Simulation summary

Within r2SCAN50, MoPF6 in R-3, rhombohedral is found to have a calculated band-gap energy of 7.24 eV.

La4Tl2O in I4/mmm, tetragonal was studied in DFT-LDA, where its mean density of states in a window of roughly ±0.2 eV centred on E_F equals 0.855 states/eV per atom.

C2N2S2Se in Pnma, orthorhombic ((001) biaxial strain, ε = +1.2%) was studied in r2SCAN+D3(BJ), where its volume equals 19.4 Å³/atom. Experiment gives unstrained C2N2S2Se (Pnma) a volume of 20.37 Å³/atom (diffraction).

Within HSE06 hybrid DFT, wurtzite indium antimonide is found to have a calculated band-gap energy of 0.33 eV. In experiments on InSb (zincblende, F-43m), the band gap is 0.17 eV (300 K).

Within mBEEF, AlSbSiS in P3m1, trigonal (remark: doubtful: it includes the strain energy of another functional's geometry) is found to have an E_form of -0.41 eV per atom.

kotulskite (palladium monotelluride) in P63/mmc, hexagonal was studied in PET-MAD-S 1.6 (machine-learned potential), where its volume equals 21.9 Å³/atom. Experimentally, it has a volume of 21.17 Å³/atom (diffraction).

Within vdW-DF2, fluorite-type silica is found to have a relative energy E_rel (reference: C2/m structure) of 1057 meV/atom.

fergusonite gadolinium niobate (uniaxial strain ∥ [010]: +1%) was studied in DFT (PBEsol), where its orientationally averaged effective hole mass (harmonic average) equals 1.609 m0, its largest local magnetic moment (spin contribution) equals 6.873 μB, its strain energy equals 0.679 meV/atom and its σ_uniaxial (tensile > 0) equals 1.736 GPa.

Within DFT (PBEsol), zinc-blende Si0.5Sn0.5 ((111) biaxial strain, ε = +1.5%) is found to have a strain energy of 4.983 meV/atom and a mean in-plane stress σ_∥ (positive = tensile) of 2.003 GPa.

Within r2SCAN meta-GGA, Ba2Sr2Se3Te in Pmmm, orthorhombic ((001) biaxial strain, ε = -1%) is found to have an orientationally averaged effective hole mass (harmonic average) of 0.467 m0, a strain energy of 1.836 meV/atom and a mean in-plane stress σ_∥ (positive = tensile) of -0.792 GPa.

BaCu2O3 in Cmmm was studied in MACE-MPA-0 (machine-learned potential), where its E_form equals -1.41 eV per atom.

Within N12-SX, Hf3ZrSb4O2 in Amm2 is found to have a calculated band-gap energy of 0.00 eV.

Within r2SCAN meta-GGA, V5Pd in C2/m (-2.25% biaxial strain in the (001) plane) is found to have a cell length a of 9.211 Å, a unit-cell parameter b of 2.974 Å, a cell parameter along the c axis of 6.031 Å, a crystallographic density D_x of 7.614 g/cc, a mean nearest-neighbor separation of 2.528 Å and a minimum first-shell distance around Pd of 2.625 Å.

Within r2SCAN meta-GGA, WAlO4 in Cmmm (-0.75% biaxial strain in the (001) plane) is found to have a longest W–neighbour distance in the first coordination sphere of 2.005 Å and a relative change in the (001) interplanar spacing of 0.514 %.

C16H6F4N2O2 in P21/c, monoclinic (at a pressure of 2 GPa) was studied in r2SCAN+D3(BJ), where its calculated minimum vertical band gap equals 1.106 eV.

Within DFT (PBEsol), Rb2In2PbSn in P4mm, tetragonal is found to have a volume of 35.6 Å³/atom.

RbCuSe in P63/mmc, hexagonal was studied in DFT (PBEsol), where its volume equals 25.4 Å³/atom.

Within MS2, ordered Mg0.5Zn0.5Se in Aem2, orthorhombic (remark: doubtful: it includes the strain energy of another functional's geometry) is found to have a relative energy vs. I-42d ordering of 0.948 meV/atom.

Within DFT-LDA, ordered Sn0.2Ge0.8Te in Cm, monoclinic (uniaxial strain ∥ [100]: +1%) is found to have an orientationally averaged effective hole mass (harmonic average) of 0.075 m0.

Within r2SCANh, MgBeSnPbP4 in I-4 is found to have a calculated band-gap energy of 1.33 eV.

Co2Pt in P-3m1, trigonal ((0001) biaxial strain, ε = +2%) was studied in r2SCAN meta-GGA, where its magnetic moment equals 1.39 μ_B/atom.

Within PET-OMat-S (machine-learned potential), Ga3Sb4BN8 in P3m1, trigonal is found to have a volume of 15.7 Å³/atom.

Within DFT (PBEsol), scheelite-type lutetium orthovanadate in I41/a, tetragonal ((001) biaxial strain, ε = +1.6%) is found to have a volume of 11.4 Å³/atom. Experiment gives unstrained LuVO4 (I41/amd) a volume of 12.80 Å³/atom (298 K, diffraction).

Within rSCAN, Al2SSe2 in I41md (-3.6% uniaxial strain along [110], other dimensions held) is found to have a conduction-band effective mass of 0.41 m0.